DFT results

At the PET-OMAD-S (machine-learned potential) level, In4PbTe3 (I4/mcm) shows a formation energy of -0.21 eV per atom.
According to SevenNet-0 (machine-learned potential), CoAuSn8 (C222) (-3% uniaxial strain along [100], other dimensions held) has an energy relative to the unstrained cell of 5.657 meV/atom and a uniaxial stress, positive in tension of -2.515 GPa.
According to DFT-PBE, LaTiAl2O6 (I-42m) has a largest spin moment on one atom of 0.853 μB.
At the PET-OMat-S (machine-learned potential) level, GaAl2P2Sb (Imm2) shows a lowest optical phonon at the zone centre (negative if imaginary) of 69.34 cm⁻¹.
According to hybrid DFT (HSE06), Y2TaNbO8 (C2) has a computed band gap of 5.23 eV.
When unstrained SnSb (Fm-3m) is measured, the volume is 28.79 Å³/atom (diffraction). According to DFT (LDA), rock-salt tin antimonide (+1% axial strain in the [001] direction) has a volume of 27.7 Å³ per atom.
As measured, unstrained CdSiAs2 (chalcopyrite, I-42d) has a band gap of 1.55 eV (298 K, direct). According to MS2, CdSiAs2 (I-42d) (on the lattice of ZnSiAs2) has a computed band gap of 1.45 eV.
In the lab, ZrO2 (tetragonal, P42/nmc) shows a smallest direct gap of 5.87 eV (film, nanostructure, 5 nm layers in Al2O3 nanolaminate, Al2O3 absorption subtracted, optical transmission and reflection). According to TPSS, ZrO2 (zirconium oxide) (P42/nmc) has a computed smallest direct gap of 4.415 eV.